{"formula": "half-Heusler BiCuMg", "sg": "F-43m", "xc": "PET-OMAD-S (machine-learned potential)", "lowest ω_opt(Γ) (< 0 if imaginary) [cm-1]": 139.1}
{"formula": "SiC", "sg": "P3m1", "case": "+3.38% shear strain between [0001] and [1-100]", "xc": "Vashishta (force field)", "energy difference ΔE with respect to the unstrained lattice [meV per atom]": 4.546, "shear stress τ [GPa]": 4.128}
{"formula": "Ge2SbScTe2", "sg": "P4mm", "case": "ε_biax = -1% in the (001) plane", "xc": "DFT-PBE", "remark": "doubtful", "DOS within ~0.2 eV of EF [states/eV per atom]": 0.467}
{"formula": "CuFeNbO4", "sg": "P4322", "xc": "PBE+U", "maximum atom-resolved spin moment [μB]": 3.720}
{"formula": "AlGaIn2N4", "sg": "P3m1", "case": "ε_biax = +1.6% in the (0001) plane", "xc": "MACE-MPA-0 (machine-learned potential)", "energy difference ΔE with respect to the unstrained lattice [meV per atom]": 5.094, "mean in-plane stress σ∥ (positive = tensile) [GPa]": 3.702}
{"formula": "Ge4LaLuRu6", "sg": "P6/mmm", "case": "at a pressure of 3 GPa", "xc": "DFT-PBEsol", "DOS within ~0.4 eV of EF [states/eV per atom]": 0.883}
{"formula": "cubic Cl3CsSn", "xc": "DFT-PBE", "me* [m_e]": 0.14}
{"formula": "AsGaInSb", "sg": "P3m1", "xc": "PBE+D3", "remark": "without LO-TO splitting", "highest phonon wavenumber at q = 0 (without LO–TO splitting) [cm-1]": 235}
{"formula": "1T-HfSe2", "case": "ε_biax = -0.75% in the (0001) plane", "xc": "DFT (LDA)", "atomic volume [Å³ per atom]": 23.1}
{"formula": "K8SeTe3", "sg": "Pm-3m", "xc": "PBE+D3(BJ)", "formation enthalpy [eV atom⁻¹]": -1.04}
{"formula": "Ag5AuIn2", "sg": "C222", "case": "-1.6% uniaxial strain along [010]", "xc": "LAK", "calculated bandgap energy [eV]": 0.00}
{"formula": "Fe2Mo2NbSc", "sg": "Imm2", "case": "uniaxial strain ∥ [010]: -1%", "xc": "PW91", "DOS within ~0.2 eV of EF [states/eV per atom]": 1.146, "energy difference ΔE with respect to the unstrained lattice [meV per atom]": 1.164, "stress along the uniaxial loading direction (positive for tension) [GPa]": -2.239}
{"formula": "NaCl-type SeSr", "case": "at a pressure of 8 GPa", "measured": "SeSr (Fm-3m) at ambient pressure: density 4.54 g/cm³; SeSr (NaCl type, Fm-3m) at ambient pressure: a = 6.24 Å", "xc": "DFT-r2SCAN", "lattice parameter a [Å]": 6.004, "density [g cm⁻³]": 5.113, "nearest-neighbor distance averaged over all atoms [Å]": 3.002, "d_min(Sr–first shell) [Å]": 3.002, "longest Sr–X distance (X = first-shell neighbor) [Å]": 3.002, "relative change in volume ΔV/V0 [%]": -12.52}
{"formula": "SnPt2S2Te3Se", "case": "sheet, -2.4% uniaxial strain along a shortest lattice vector", "xc": "PET-MAD-S 1.6 (machine-learned potential)", "energy difference ΔE with respect to the unstrained lattice [meV per atom]": 4.800, "uniaxial membrane stress (negative in compression) [N/m]": -1.524}
{"formula": "CoFe2Pd", "sg": "R-3m", "xc": "PET-OMat-S (machine-learned potential)", "elastic modulus C44 [GPa]": 39.54, "Poisson's ratio (Hill)": 0.390, "aggregate compressional wave velocity VP [km/s]": 4.910, "transverse acoustic velocity vT in polycrystalline form [km/s]": 2.084, "Debye temperature from elastic constants [K]": 301.2}
{"formula": "Cd3S3SeZn", "sg": "R3m", "xc": "PET-OMAD-S (machine-learned potential)", "atomic volume [Å³ per atom]": 24.0}
{"formula": "FeMnNi5Pt", "sg": "Immm", "xc": "PW91", "remark": "doubtful: it includes the strain energy of another functional's geometry", "energy difference ΔE with respect to the Amm2 ordered configuration [meV per atom]": 0.081}
{"formula": "Al6P3AsSb2", "sg": "Pm", "xc": "DFT-PBEsol", "average of the 4 shortest interatomic distances from the Al site [Å]": 2.487}
{"formula": "O4SiSn", "sg": "F-43m", "xc": "DFT-r2SCAN", "atomic volume [Å³ per atom]": 22.2}
{"formula": "CdPbP2", "sg": "P-4m2", "case": "at 2 GPa", "xc": "DFT-PBE", "lattice parameter a [Å]": 4.244, "c [Å]": 5.963, "density [g cm⁻³]": 5.900, "nearest-neighbor distance averaged over all atoms [Å]": 2.571, "average of the 4 shortest interatomic distances from the P site [Å]": 2.594}
{"formula": "AlBa2O6Ta", "sg": "P4/mmm", "xc": "DFT (LDA)", "atomic volume [Å³ per atom]": 12.5}
{"formula": "GaIn3SSe3", "sg": "P3m1", "case": "ε = +2.4% along [11-20], all other strain components zero", "xc": "PBE+D3(BJ)", "remark": "doubtful: the gap is so narrow that the bands may be inverted", "reciprocal of the direction-averaged inverse hole effective mass [m_e]": 0.095}
{"formula": "vacancy-ordered double perovskite Br6Rb2Sn", "sg": "Fm-3m", "case": "ε_biax = -0.5% in the (110) plane", "xc": "GLLB-SC", "remark": "doubtful", "reciprocal of the direction-averaged inverse hole effective mass [m_e]": 1.492}
{"formula": "Ga", "sg": "Fm-3m", "xc": "MACE-MPA-0 (machine-learned potential)", "elastic modulus C11 [GPa]": 48.15, "elastic modulus C12 [GPa]": 49.90, "elastic modulus C44 [GPa]": 7.69}
{"formula": "GePd4Si3", "sg": "R3", "xc": "PET-OMat-S (machine-learned potential)", "lowest ω_opt(Γ) (< 0 if imaginary) [cm-1]": 66.19}
{"formula": "CdHgTe2", "sg": "P3m1", "xc": "DFT-PBE", "atomic volume [Å³ per atom]": 36.3}
{"formula": "Cr2MoN2Nb", "sg": "P4mm", "xc": "PET-OMat-S (machine-learned potential)", "elastic modulus C44 [GPa]": 106.2, "Poisson's ratio (Hill)": 0.295, "aggregate compressional wave velocity VP [km/s]": 7.673, "transverse acoustic velocity vT in polycrystalline form [km/s]": 4.135, "Debye temperature from elastic constants [K]": 618.1}
{"formula": "Bi2SeTe2", "case": "2D slab, +2% in-plane biaxial strain", "xc": "DFT (LDA)", "reciprocal of the direction-averaged inverse hole effective mass [m_e]": 0.554}
{"formula": "MgHf2O5", "sg": "Cmcm", "xc": "MACE-MPA-0 (machine-learned potential)", "atomic volume [Å³ per atom]": 13.6}
{"formula": "Cu2Se", "sg": "R-3m", "xc": "DFT-PBEsol", "lowest ω_opt(Γ) (< 0 if imaginary) [cm-1]": -60.88}
{"formula": "T′-La2O4Pd", "measured": "volume 14.82 Å³/atom (diffraction)", "xc": "DFT-r2SCAN", "atomic volume [Å³ per atom]": 14.8}
{"formula": "In8LaMn4", "sg": "I4/mmm", "xc": "DFT-r2SCAN", "DOS within ~0.4 eV of EF [states/eV per atom]": 0.507, "spin polarization ratio near the Fermi energy [%]": -41.69, "maximum atom-resolved spin moment [μB]": 3.620}